Formula & Space group & Theory & Result & measured \\
\hline
KCr$_2$O$_4$ & No. 59 & r2SCAN+rVV10 & formation energy from the elements -2.30 eV atom⁻¹ & - \\
KPd$_2$Br$_5$ & No. 15 & r2SCAN+rVV10 & volume per atom 28.1 Å^3/atom & - \\
ZnAl$_2$S$_4$ (zinc aluminum sulfide) & No. 160 & HSEsol & formation energy from the elements -1.07 eV atom⁻¹ & - \\
α-NaMnO2 & C2/m & r2SCAN+rVV10 & max. atomic moment 3.21 μB; magnetic polarization J 0.00 T; energy of the lowest non-ferromagnetic order relative to the ferromagnetic state -75 meV per magnetic atom & ordered moment 2.92 μB (for Mn, neutron powder diffraction) \\
marcasite-type ruthenium diarsenide & - & r2SCAN meta-GGA & volume per atom 16.9 Å^3/atom & volume 16.61 Å³/atom (diffraction) \\
CsKO & No. 216 & r2SCAN+rVV10 & ρ$_{calc}$ 4.09 g/cm^3; E$_{compound}$ − E$_{competing}$ phases 68 meV/atom; E$_{coh}$ per atom 2.65 eV atom⁻¹ & - \\
CeMgCoIn$_4$ & No. 123 & r2SCAN meta-GGA & shear modulus 41.7 GPa; elastic modulus 102 GPa & - \\
KLaOsO6 & P312 & r2SCAN meta-GGA & volume per atom 17.7 Å^3/atom & - \\
B1 Mo1 O3 & No. 167 & r2SCAN meta-GGA & max. atomic moment 1.74 μB; magnetic polarization J 0.00 T; energy of the lowest non-ferromagnetic order relative to the ferromagnetic state -33.2 meV per magnetic atom & - \\
infinite-layer CaCuO$_2$ & - & r2SCAN meta-GGA & ρ$_{calc}$ 4.85 g/cm^3; E$_{coh}$ per atom 4.92 eV atom⁻¹ & - \\
Ca$_3$AlSb$_3$ & No. 62 & HSE06 hybrid DFT & calculated smallest direct band-gap energy E$_g$,dir 0.77 eV & band gap 0.65 eV \\
NaHfF$_5$ & No. 42 & HSE06 hybrid DFT & calculated smallest direct band-gap energy E$_g$,dir 8.18 eV; ρ$_{calc}$ 4.73 g/cm^3; E$_{compound}$ − E$_{competing}$ phases 114 meV/atom & - \\
TiV$_2$S$_3$ & No. 194 & GGA-PBE & shear modulus 109 GPa; elastic modulus 254 GPa & - \\
Sr$_2$ZrNbO$_6$ & No. 14 & GGA-PBEsol & ρ$_{calc}$ 5.69 g/cm^3; total DOS at the Fermi energy 0.24 per eV per atom & - \\
ordered Mg$_{0.5}$Zn$_{0.5}$Co$_2$ & No. 216 & r2SCAN meta-GGA & volume per atom 12.7 Å^3/atom & - \\
ScTi$_3$CN$_3$ & No. 221 & r2SCAN meta-GGA & formation energy from the elements -1.77 eV atom⁻¹ & - \\